Computed values

Formula  Space group  Theory  Remark  E$_{form}$ [eV per atom]  experiment
SnTaO$_3$  C2, No. 5  r2SCAN meta-GGA  -  -2.36  -
Ba3FeSn2O9  P-3m1  r2SCAN+rVV10  doubtful: it includes the strain energy of another functional's geometry  -2.44  -
Al$_5$AsP$_3$Sb  Cm, No. 8  r2SCAN meta-GGA  -  -0.59  -
WTiO$_4$  I$\bar{4}$m2, No. 119  TPSS  doubtful: it includes the strain energy of another functional's geometry  -2.36  -
HfTi$_2$ZrO$_8$  I$\bar{4}$, No. 82  MACE-MPA-0 (machine-learned potential)  -  -3.39  -
geikielite (MgTiO3)  R-3  MACE-MPA-0 (machine-learned potential)  -  -3.12  formation enthalpy = -1570 kJ/mol (298 K, Kubaschewski's thermochemical tables)
Sc$_2$Rh$_3$Ga  P$\bar{3}$m1, No. 164  rMS-RPBEl  doubtful: it includes the strain energy of another functional's geometry  -0.98  -
Zr2Ta3Ge4  P21/c  r2SCAN+SOC  doubtful: it includes the strain energy of another functional's geometry  -0.68  -